Calculated properties

Formula  Space group  Case  Theory  Remark  Result  measured
CdAlF$_{5}$  Immm, #71  -  PBEsol  -  strong optical absorption onset E$_{onset}$ at 10 μm⁻¹ 6.124 eV; reflectivity at 589 nm 3.629 %; optical constant n at 589 nm 1.471; extinction coefficient at 589 nm 0.000; optical constant n at 193 nm 1.641; extinction coefficient at 193 nm 0.206  -
Mo$_{2}$CrN  P6$_{3}$/mmc, #194  -  HSE06  -  electronic density of states near the Fermi level (within about 0.2 eV) 0.329 states/eV per atom; spin polarisation near the Fermi level 56.79 %; largest local spin magnetic moment μ$_{spin}$ 3.521 μ_B  -
SrCdS2O8  R-3  -  r²SCAN  -  G$_{VRH}$ 31.21 GPa; VRH Young's modulus 80.77 GPa; elastic tensor component C$_{11}$ 115.3 GPa; elastic tensor component C$_{12}$ 52.97 GPa; elastic tensor component C$_{13}$ 46.90 GPa  -
W$_{3}$Ru$_{2}$  R-3m, #166  -  r²SCAN  -  enthalpy of formation 0.28 eV atom⁻¹  -
perfluoromethane (CF$_{4}$)  Cmc2$_{1}$, #36  -  r²SCAN+D3(BJ)  doubtful  hole conductivity effective mass (directional harmonic mean) 7.846 m0  -
C2H5N7O4  P21/c  at 1.5 GPa  HSE06+D3(BJ)  -  calculated direct band gap 3.404 eV  -
Hf$_{6}$CoSe$_{2}$  P-62m, #189  uniaxial ε_[1-100] = +2.4%, ε$_{⊥}$ = 0  r²SCAN+rVV10  -  electronic density of states near the Fermi level (within about 0.2 eV) 0.489 states/eV per atom; strain energy 7.077 meV atom⁻¹; tension-positive uniaxial stress 5.088 GPa  -
LaCrC$_{2}$  Amm2, #38  parallel spin alignment  SOGGA  -  largest local spin magnetic moment μ$_{spin}$ 1.355 μ_B  -
Mg2SiO4  P-3m1  -  MS2  -  conduction-band effective mass 0.40 m0  -
SrPdBr$_{6}$  R-3, #148  -  SevenNet-l3i5 (machine-learned potential)  without LO-TO splitting  maximum zone-center phonon frequency (no LO-TO splitting) 202 1/cm  -
Ag$_{5}$Mn$_{2}$Sb  I4mm, #107  -  r²SCAN  -  average volume per atom 18.0 A^3/atom  -
NbMn$_{2}$Fe  P4/mmm, #123  -  PBEsol  -  magnetic moment 0.97 μ_B/atom  -
Pd3In2Sn3  R-3m  -  MACE-MPA-0 (machine-learned potential)  -  average volume per atom 21.1 A^3/atom  -
Zr$_{4}$NiIrGe$_{2}$Si$_{2}$  Cm, #8  -  HSE06  -  average volume per atom 16.7 A^3/atom  -
Hf2CN4  P-3m1  -  LDA  -  hole conductivity effective mass (directional harmonic mean) 1.587 m0  -
C$_{8}$H$_{7}$BrO$_{2}$  P-1, #2  under 2 GPa pressure  r²SCAN+D3(BJ)  without LO-TO splitting  maximum zone-center phonon frequency (no LO-TO splitting) 3228 1/cm  -
chromium thiochloride (CrSCl)  Pmmn, #59  -  LDA  -  average volume per atom 18.5 A^3/atom  -
Ta3TiC2Si2  P3m1  -  r²SCAN+SOC  -  enthalpy of formation -0.67 eV atom⁻¹  -
PbCdSnTe$_{3}$  P3m1, #156  -  PBEsol  -  average volume per atom 30.4 A^3/atom  -
W$_{2}$VSnS$_{8}$  Imm2, #44  -2.25% (010) biaxial strain  LDA  -  magnetic moment 0.08 μ_B/atom  -
C$_{10}$H$_{12}$N$_{4}$O$_{5}$Se  P1, #1  -  PBEsol+D3  doubtful  hole conductivity effective mass (directional harmonic mean) 4.061 m0  -
Fe3Cu  P63/mmc  -  PBEsol  -  calculated energy gap 0.00 eV  -
Ni6InGaN  I-4m2  -  PET-OMat-S (machine-learned potential)  -  average volume per atom 11.5 A^3/atom  -
SrMg2Ir4Si4  I-42m  at 5 GPa  HSE06  -  electronic density of states near the Fermi level (within about 0.4 eV) 0.314 states/eV per atom  -
Sc$_{4}$CoRu$_{3}$C$_{8}$  I-42m, #121  under 1.5 GPa pressure  r²SCAN  -  relative volume variation -0.711 %  -
MnGeBr4  C2/m  -  r²SCANh  -  calculated energy gap 3.44 eV  -
lead(II) metavanadate (PbV$_{2}$O$_{6}$)  P-31m, #162  -  r²SCAN  -  calculated energy gap 0.36 eV  PbV2O6 (Pnma): band gap = 2.6 eV
TiCrP  P-62m, #189  +0.8% (0001) biaxial strain  PET-OMat-S (machine-learned potential)  -  strain energy 2.302 meV atom⁻¹; average in-plane stress (σ$_{xx}$ + σ$_{yy}$)/2 (tensile > 0) 3.618 GPa  -
MnCu$_{5}$  Cmmm, #65  -  PBEsol  -  average volume per atom 11.7 A^3/atom  -
BaO₆P₂Sr  Cm  -  MACE-MPA-0 (machine-learned potential)  -  enthalpy of formation -2.53 eV atom⁻¹  -
Zn$_{5}$Cu  P4/mmm, #123  keeping the Ag$_{5}$Cu lattice  r²SCAN  -  electronic density of states near the Fermi level (within about 0.2 eV) 0.343 states/eV per atom  -
K2CaPbCl6  Fm-3m  -  PBEsol  -  min. optical phonon freq. at Γ (imag. as negative) -68.01 1/cm; average electronic part of the relative permittivity 2.934; strong optical absorption onset E$_{onset}$ at 10 μm⁻¹ 4.394 eV; reflectivity at 589 nm 9.202 %; optical constant n at 589 nm 1.871; extinction coefficient at 589 nm 0.000  -